Computed values

V4CrCo3 (space group P4/mmm), +2% (001) biaxial strain | DFT-PBEsol | volume 11.9 Å³ per atom
MgBe3Ge4P8 (space group C2), -0.75% (001) biaxial strain | DFT-HSE06 | volume 18.3 Å³ per atom
In3GaAs3Sb (space group P4/mmm) | BEEF-vdW | volume 25.2 Å³ per atom
Sb4TeSe3Br4 (space group P3m1) | r2SCAN+D4 | volume 31.1 Å³ per atom
Ba2CaTaS6 (space group C2/m) | SevenNet-0 (machine-learned potential) | volume 26.5 Å³ per atom
SmBi2O4Cl (space group P4/mmm) | DFT-r2SCAN (remark: doubtful: the cell isn't fully relaxed) | volume 17.1 Å³ per atom [observed: volume = 16.90 Å³/atom (diffraction)]
LaMnSbO6 (space group P312), at 6 GPa | PBEsol+U | volume 12.7 Å³ per atom
C5H3BrN2Te2 (space group P1), at 4 GPa | HSE06+D3 | volume 13.9 Å³ per atom
Cu6MoO8 (space group Pm-3), -3.6% strain applied along the [110] axis | DFT-r2SCAN | volume 10.7 Å³ per atom
TiSn3SSe7 (space group P3m1), -0.75% (0001) biaxial strain | rVV10 | volume 25.4 Å³ per atom
AgAu4Sn (space group F-43m) | rMS-RPBEl | volume 19.4 Å³ per atom
Ge2Bi2S5 (space group P3m1), P3m1 ordering, 21% unlike pairs | r2SCAN+rVV10 | volume 22.7 Å³ per atom
Ga7P2Bi2Sb3 (space group R3m), at 4 GPa | DFT-r2SCAN | volume 25.5 Å³ per atom
Co7Ni (space group I4/mmm) | DFT-PBEsol (remark: doubtful: it relaxed to a cell whose proportions differ from the given one's by over 8%) | volume 10.5 Å³ per atom
AgHg2AlSe2S2 (space group P1) | DFT-r2SCAN | volume 25.2 Å³ per atom
MgFePd6 (space group P4/mmm), +2% (001) biaxial strain | DFT-PBEsol | volume 14.6 Å³ per atom